Computed values

## WMo3STe7 in Pm, neutral Mo vacancy (site 2 of 3), 48-atom cell
PBE+D3(BJ) results
mean outward shift of the defect site's first shell of neighbours: -0.058 Å
largest shift of a host atom: 0.327 Å

## Si6Ge3CSn2 in Cm
r2SCAN results
remark: doubtful: the cell and its end members may not have kept one structure
energy of mixing from Si3Ge2Sn and Si3C2Sn in the Cm structure: 60.33 meV/atom

## fluorite CaF2, (111) slab, 9.2 Å thick layer
PBE results
ionization potential: 8.06 eV
experimental value: CaF2 (Fm-3m): ionisation energy = 11.96 eV (printed as work function, counted from valence band top)

## Sc3Zr3FeTe2 in Amm2
PBE results
formation energy: -0.58 eV per atom

## Cu2Mn2AsSb in P4mm
LDA results
density of states within about 0.4 eV of the Fermi level: 0.410 states/eV per atom
spin polarisation near the Fermi level: -0.83 %
largest spin moment on one atom: 3.699 μB

## wurtzite InP
HSE06@PBE results
calculated band gap: 1.14 eV
experimental value: InP (P63mc): band gap = 1.42 eV (nanostructure, 300 K, photoluminescence)

## MgCd3Zn2S6 in C2
PBEsol results
mean distance from Cd to its 4 nearest neighbours: 2.513 Å
mean distance from Mg to its 4 nearest neighbours: 2.436 Å

## ScGaAlN3 in P3m1, S_N center (site 1 of 6), doped with 5.56% sulfur
PBE results
lattice constant a: 3.313 Å
lattice constant c: 16.13 Å
mean distance from the doped site to its 4 nearest neighbours: 2.423 Å
change in volume per atom: 3.582 %

## TaNb3N4 in Fmm2
MACE-MPA-0 (machine-learned potential) results
formation energy: -1.09 eV per atom

## ordered Si0.125Ge0.875 in P-43m, P_Ge center (next to 4 Ge), 1 out of 56
PET-OMat-S (machine-learned potential) results
substitution energy: 0.15 eV

## Ti4Al2CN in P-3m1, (10-10) slab, 5.3 Å thick layer
PBEsol results
work function: 3.87 eV

## TiSiC2 in P6_3mc, (11-20) slab, 8.0 Å thick layer
PBEsol results
ionization potential: 4.38 eV

## YSc4N5 in C2/m, neutral Sc vacancy (site 1 of 2), 30-atom cell
PBEsol results
remark: doubtful: the moment doesn't fit the electron count, so bands are partly filled on this k-mesh
net spin moment of the cell: 1.43 μB
largest spin moment on one atom: 0.172 μB

## ThAl2 in Fd-3m, Zn_Al center, 1 out of 16
r2SCAN results
lattice constant a: 8.028 Å
mean distance from the doped site to its 6 nearest neighbours: 2.817 Å
change in volume per atom: -0.292 %

## Y2LuScTa4O16 in C2
PBE results
hole mass (harmonic mean over directions): 2.025 m_e

## MoN in P63/mmc, (11-20) surface, 4.2 Å film
PBEsol results
work function: 4.10 eV
experimental value: MoN (phase not stated): work function = 5.33 eV (capacitor top electrode material)